Calculated properties

formula  symmetry  case  method  remark  highest optical phonon frequency at Γ [cm⁻¹]  observed
cubic perovskite CaFeO3  -  -  HSE  without LO-TO splitting  607  -
In2NP  P3m1  -  PET-MAD-S 1.6 (machine-learned potential)  without LO-TO splitting  550  -
ZrSi2O6  No. 162  -  r²SCAN  without LO-TO splitting  834  -
ordered GaP0.2As0.8  No. 119  +1.6% biaxial strain in the (001) plane  HSE  without LO-TO splitting  352  -
NiAl  Pmmn  -  r²SCAN  without LO-TO splitting  370  -
ordered CdS0.8Te0.2  No. 156  -  r²SCAN  without LO-TO splitting  291  -
cubic CaZrO3  Pm-3m  -  HSE  without LO-TO splitting  608  -
NbMo2 intermetallic  No. 63  at 6 GPa  HSE  without LO-TO splitting  282  -
TaNO  No. 12  -4.5% uniaxial strain along [001]  r²SCAN  without LO-TO splitting  975  unstrained TaNO (P21/c): highest zone-centre phonon = 835 cm⁻¹ (powder, Raman at ambient conditions)
Sr2PtPd3 intermetallic  No. 166  +1.6% biaxial strain in the (10-10) plane  r²SCAN  without LO-TO splitting  206  -
ordered Mg0.25Hg0.25Zn0.5Te  No. 82  -  GGA-PBEsol  without LO-TO splitting  248  -
Pb4CdS3Se2  No. 107  -  PET-MAD-S 1.6 (machine-learned potential)  without LO-TO splitting  223  -
Hf3C2N  No. 164  +5.4% shear strain between [0001] and [1-100]  GGA-PBEsol  without LO-TO splitting  683  -
Sn2GePb5  No. 35  +2% biaxial strain in the (001) plane  GGA-PBEsol  without LO-TO splitting  182  -
CuAl2Se4 (copper aluminum selenide)  No. 121  -  PET-OMAD-S (machine-learned potential)  without LO-TO splitting  388  -
ordered CdSe0.8Te0.2  No. 166  -  r²SCAN  without LO-TO splitting  166  -
HfRuNiSi2 (hafnium ruthenium nickel silicide)  No. 119  -  HSE  without LO-TO splitting  543  -
FeNi2Te4 (iron nickel telluride)  No. 12  -  PET-OMat-S (machine-learned potential)  without LO-TO splitting  197  -
KTlSn2Br6  R3  -  SOGGA  without LO-TO splitting  151  -
NbInO2  R-3m  -  HSE  without LO-TO splitting  483  -
BiAlF6 (bismuth aluminum fluoride)  No. 148  at 12 GPa  PBEsol+D3  without LO-TO splitting  646  -
RbLi2InBr5Cl  No. 1  at 2 GPa  r²SCAN  without LO-TO splitting  310  -
Sn2Ge7Si3  No. 156  +3% shear strain between [1-100] and [11-20]  r²SCAN  without LO-TO splitting  450  -
LaAuSe2 (lanthanum gold selenide)  No. 12  -  r²SCAN  without LO-TO splitting  233  -
Y3RhIn2Al3 intermetallic  No. 189  -  SevenNet-l3i5 (machine-learned potential)  without LO-TO splitting  293  -
Pb3GeSn2  No. 156  -  HSE  without LO-TO splitting  199  -
In3AsSb2  No. 164  -  GGA-PBEsol  without LO-TO splitting  124  -
LaAgGa2 intermetallic  No. 166  -  HSE  without LO-TO splitting  184  -
ordered Zn0.75Cd0.25Te  No. 38  -  Stillinger-Weber (force field)  without LO-TO splitting  297  -
CdPbF6  R-3  on the lattice of CdRhF6  SevenNet-l3i5 (machine-learned potential)  without LO-TO splitting  519  -
CaCrMnP2 (calcium chromium manganese phosphide)  No. 119  -  HSE  doubtful: it relaxed to a cell whose proportions differ from the given one's by over 8%; without LO-TO splitting  336  -
delafossite ScCuO2  No. 166  -  r²SCAN  without LO-TO splitting  700  -